First-principles data

[PBE] AlGaNAs (Pmm2), -0.75% strain applied along the [100] axis: volume = 16.6 Å³/atom
[rev-vdW-DF2] W2Se3S (Cm), +0.8% biaxial strain in the (001) plane: energy relative to the unstrained cell = 1.612 meV/atom, mean in-plane stress, positive in tension = 1.826 GPa
[PET-OMat-S (machine-learned potential)] Sr3PCl3 (Pm-3m): lowest optical phonon at the zone centre (negative if imaginary) = 60.61 cm⁻¹
[r2SCAN+rVV10] NbTiS4 (niobium titanium sulfide) (P-6m2) (remark: without LO-TO splitting): highest zone-center phonon frequency = 399 cm-1
[PBE] Cs2PdC2 (cesium palladium carbide) (P-3m1): lattice constant a = 5.740 Å, lattice constant c = 5.307 Å, density = 4.345 g/cm³, mean distance to the nearest neighbour = 2.257 Å, shortest distance from Pd to its first shell of neighbours = 2.018 Å, longest distance from Pd to its first shell of neighbours = 2.018 Å; vs experimental value: a = 5.633 Å (X-ray powder diffraction)
[PBEsol] Zn2PI (R3m): lowest optical phonon at the zone centre (negative if imaginary) = 44.89 cm⁻¹
[r2SCAN+rVV10] Sn3WSTe7 (Pm): mean distance from the Sn site to its 8 nearest neighbours = 3.195 Å
[r2SCAN+D3(BJ)] Sn2TiS3Se3 (P3m1), (0001) plane strained biaxially by -0.8%: volume = 23.0 Å³/atom
[PET-OMat-S (machine-learned potential)] Mn-Fe-Pd-Ni compound Mn3FePd3Ni (Imm2), -3% strain applied along the [100] axis (remark: not the ground state): energy relative to the unstrained cell = 3.701 meV/atom, uniaxial stress, positive in tension = -2.650 GPa
[LDA] CdNi3O4 (cadmium nickel oxide) (Pm-3m): density of states within about 0.2 eV of the Fermi level = 0.835 states/eV per atom
[BLYP] Al3PAs2 (Imm2), lattice fixed to that of Ga3PAs2: hole mass (harmonic mean over directions) = 0.246 m_e
[MACE-MPA-0 (machine-learned potential)] ordered Sn0.5Si0.5O2 (P21): lowest optical phonon at the zone centre (negative if imaginary) = 41.94 cm⁻¹
[PBE] NbMn2 (P63/mmc), -1.5% uniaxial strain along [11-20]: volume = 13.1 Å³/atom
[PBE] NaSc2AuO4 (C2/m): lattice constant a = 12.71 Å, lattice constant b = 3.261 Å, lattice constant c = 5.608 Å, density = 5.410 g/cm³, mean distance to the nearest neighbour = 2.077 Å, β of the conventional cell = 99.17 °
[revPBE] ordered Ta0.5Nb0.5N (Pmm2), under 15 GPa pressure: volume = 10.6 Å³/atom
[SevenNet-l3i5 (machine-learned potential)] ordered Li2Ge0.5Si0.5P2 (Amm2) (remark: doubtful: it relaxed to a cell whose proportions differ from the given one's by over 8%): volume = 17.7 Å³/atom
[PET-OMAD-S+D3(BJ) (machine-learned potential)] As4P3Cl3 (Pc), (001) plane strained biaxially by +1.5%: volume = 22.0 Å³/atom
[PBE] Pb2SnZr3O9 (lead tin zirconium oxide) (P4/mmm): formation energy = -2.42 eV/atom
[PET-OMAD-S (machine-learned potential)] BaHfH6 (R-3m), at 6 GPa: volume = 8.3 Å³/atom
[AM05] alpha-quartz GeO2 (remark: doubtful: it includes the strain energy of another functional's geometry): energy relative to the P6222 structure = -59.89 meV/atom
[r2SCAN] Cu2CdSnO4 (copper cadmium tin oxide) (P-3m1), under 8 GPa pressure: net magnetic moment = 0.07 μB/atom
[HSE06@PBE] Sb2AsPO10 (C2), -0.75% strain applied along the [001] axis: theoretical band gap = 3.90 eV
[PBE] NiBr2 (nickel bromide), 2D form, +1% in-plane uniaxial strain perpendicular to the shortest lattice vector: net magnetic moment = 0.67 μB/atom
[EAM (force field)] Ag-Pd compound AgPd (P3m1), (11-20) plane strained biaxially by +2.4%: energy relative to the unstrained cell = 9.747 meV/atom, mean in-plane stress, positive in tension = 4.047 GPa